Calculations on Ag2NiCu (#123) with DFT-PBEsol yield a mean atomic volume of 13.7 A^3/atom.
With DFT-HSE06, we obtain for Hf2ZrNbN4 (P4mm) a mean atomic volume of 11.4 A^3/atom.
Calculations on MgFePt2 (#123) (biaxially strained by +1% in the (001) plane) with revTPSS yield a mean atomic volume of 14.6 A^3/atom.
With DFT-PBEsol, we obtain for titanium dioxide (TiO2) (#33) (uniaxial [010] strain of +2%) a mean atomic volume of 24.2 A^3/atom. Experiment gives unstrained TiO2 (P42/mnm) a volume of 10.41 Å³/atom (diffraction).
With optB86b-vdW, we obtain for Y2AlN3 (Immm) (+0.8% biaxial strain in the (010) plane) a mean atomic volume of 12.8 A^3/atom.
With SevenNet-0 (machine-learned potential), we obtain for Sc6Bi3TeSe2 (C2/m) a mean atomic volume of 24.6 A^3/atom.
With PET-MAD-S 1.6+D3(BJ) (machine-learned potential), we obtain for ZrSnSSe3 (#156) (P = 2 GPa) a mean atomic volume of 23.9 A^3/atom.
Calculations on Pd2Ni4ZnCd5 (I4/mmm) (at 6 GPa) with DFT-PBEsol yield a mean atomic volume of 14.1 A^3/atom.
With DFT-HSE06, we obtain for Hf4N2AsSb (#187) a mean atomic volume of 16.0 A^3/atom.
Calculations on NBrCl (#2) (biaxially strained by +0.8% in the (100) plane) with rVV10 yield a mean atomic volume of 26.7 A^3/atom.
With DFT-PBEsol, we obtain for CaAg3Zn2 (#191) a mean atomic volume of 18.9 A^3/atom.
With PET-MAD-S 1.6 (machine-learned potential), we obtain for Pb5SSeTe3 (#160) a mean atomic volume of 32.3 A^3/atom.
Calculations on chalcopyrite zinc silicon nitride with DFT-r2SCAN yield a mean atomic volume of 10.2 A^3/atom.
With optPBE-vdW, we obtain for M-fergusonite lutetium niobate a mean atomic volume of 12.2 A^3/atom.
With SOGGA, we obtain for ceria (CeO2) (#225) (uniaxial [001] strain of +0.75%) a mean atomic volume of 13.0 A^3/atom. As measured, unstrained CeO2 (Fm-3m) has a volume of 13.18 Å³/atom (298 K, diffraction).
With AM05, we obtain for SrAu3Ag2 (P6/mmm) a mean atomic volume of 20.6 A^3/atom.